First-principles data

crystal & symmetry & system & observed & theory & cell volume per atom [Å³/atom] \\
\hline
triclinic C$_{22}$H$_{24}$S$_{2}$ & P$\bar{1}$ & at 2 GPa & C22H24S2 (P-1) at ambient pressure: volume 9.79 Å³/atom (300 K, diffraction) & MACE-MPA-0+D3(BJ) (machine-learned potential) & 8.8 \\
monoclinic CuCdGaS$_{3}$ & Cm & P1 order with 57% unlike pairs & - & SevenNet-0 (machine-learned potential) & 21.3 \\
tetragonal Ag$_{4}$SeF$_{2}$ & I4/mmm & - & - & SevenNet-l3i5 (machine-learned potential) & 22.4 \\
ZrIr & Pmma & - & ZrIr (Pm-3m): volume 18.26 Å³/atom (diffraction) & PBEsol & 17.3 \\
tetragonal zirconium monosulfide (ZrS) & P4/nmm & -2% uniaxial strain along [100] & unstrained ZrS (P4/nmm): volume 19.88 Å³/atom (diffraction) & vdW-DF3-opt1 & 17.5 \\
triclinic Rh$_{4}$BiP$_{3}$S$_{4}$ & P1 & P1 order with 42% unlike pairs & - & r2SCAN & 16.3 \\
rhombohedral NbCo$_{3}$ & R$\bar{3}$m & - & - & MACE-MPA-0 (machine-learned potential) & 12.2 \\
InGa7Te3Se5 & P3m1 & +3% biaxial strain in the (0001) plane & - & rev-vdW-DF2 & 28.7 \\
monoclinic C$_{6}$H$_{11}$F$_{6}$N$_{2}$P & P2$_{1}$/c & - & volume 9.88 Å³/atom (173 K, diffraction) & PET-OMat-S+D3(BJ) (machine-learned potential) & 9.6 \\
monoclinic TiAsO$_{4}$F & C2/m & - & - & SevenNet-0 (machine-learned potential) & 14.2 \\
calcia (CaO) & - & - & volume 13.91 Å³/atom (diffraction) & HSE06 & 13.9 \\
Na2ZnSnSe4 & I-42m & at 4 GPa & - & PBEsol & 21.1 \\
monoclinic MgV$_{2}$O$_{2}$F$_{8}$ & C2/m & +2% biaxial strain in the (001) plane & - & r²SCAN+D3(BJ) & 14.0 \\
L12 ZrIr3 & Pm-3m & - & volume 15.33 Å³/atom (diffraction) & SevenNet-l3i5 (machine-learned potential) & 15.8 \\
tetragonal gallium monoselenide (GaSe) & I4/mmm & - & GaSe (P63/mmc): volume 24.13 Å³/atom (diffraction) & PET-OMat-S (machine-learned potential) & 21.1 \\
TiMnFe2Ir2Al2 & I-4 & - & - & PBEsol & 12.7 \\
orthorhombic Pt$_{5}$Ag$_{3}$ & Amm2 & +0.5% biaxial strain in the (001) plane & - & EAM (force field) & 15.3 \\
tetragonal Fe$_{5}$PtPdNi$_{3}$ & P4mm & - & - & N12 & 11.9 \\
RbMgCuTe2 & I-4m2 & +2% uniaxial strain along [110] & - & PET-OMAD-S (machine-learned potential) & 29.0 \\
rhombohedral MgZn$_{6}$S$_{6}$Se & R3m & +1% biaxial strain in the (0001) plane & - & r2SCAN & 20.7 \\
tetragonal manganese distannide (MnSn$_{2}$) & I4/mcm & spins parallel & MnSn2 (I4/mcm): volume 19.94 Å³/atom (157 K, diffraction) & PBEsol & 18.7 \\
orthorhombic ordered In$_{0.4}$Ga$_{0.6}$As & Imm2 & +1% biaxial strain in the (001) plane & - & GFN1-xTB (tight binding) & 24.8 \\
tetragonal Y$_{2}$MnPt$_{3}$Si$_{4}$ & P$\bar{4}$m2 & - & - & LDA & 16.0 \\
PbSn4S5 & I4 & - & - & PET-OMat-S (machine-learned potential) & 25.4 \\